Calculated properties

DFT-PBE predicts that ordered AlAs$_{0.25}$Sb$_{0.75}$ [P$\bar{4}$m2] has a bulk modulus B$_{0}$ of 53 GPa.

SevenNet-0 (machine-learned potential) gives trigonal tellurium (remark: doubtful: it relaxed to a cell whose proportions differ from the given one's by over 8%) a bulk modulus B$_{0}$ of 3 GPa. In the lab, Te (P3121) shows a bulk modulus of 23 GPa (298 K, isothermal).

DFT-PBE predicts that ordered MgZr$_{0.5}$Hf$_{0.5}$O$_{3}$ [P4/mmm] has a bulk modulus B$_{0}$ of 163 GPa.

EAM (force field) gives FeCoNi [I4mm] a bulk modulus B$_{0}$ of 155 GPa. When FeCoNi (alloy, Fm-3m) is measured, the bulk modulus is 177 GPa (from single-crystal sound velocities).

AM05 gives Pt [Fm-3m] a bulk modulus B$_{0}$ of 295 GPa. In the lab, it shows a bulk modulus of 278.3 GPa (fcc).

PET-OMat-S (machine-learned potential) predicts that CoNiTe$_{2}$ [R$\bar{3}$m] has a bulk modulus B$_{0}$ of 86 GPa.

MACE-MPA-0 (machine-learned potential) predicts that IrPt$_{2}$NiSi$_{4}$ [Pm] has a bulk modulus B$_{0}$ of 183 GPa.

PET-MAD-S 1.6+D3(BJ) (machine-learned potential) gives cadmium telluride [P6$_{2}$22] a bulk modulus B$_{0}$ of 45 GPa. In the lab, CdTe (F-43m) shows a bulk modulus of 42.1 GPa.

PET-MAD-S 1.6 (machine-learned potential) gives WGeSi [I4mm] a bulk modulus B$_{0}$ of 188 GPa.

SevenNet-0 (machine-learned potential) predicts that Sr$_{3}$MgO$_{4}$ [P4/mmm] (in the unit cell of Ca$_{3}$MgO$_{4}$) has a bulk modulus B$_{0}$ of 195 GPa.

DFT (LDA) gives Ga4TeSeS2 [P3m1] a bulk modulus B$_{0}$ of 38 GPa.

PET-OMAD-S (machine-learned potential) gives β-Mg3As2 [P-3m1] a bulk modulus B$_{0}$ of 54 GPa.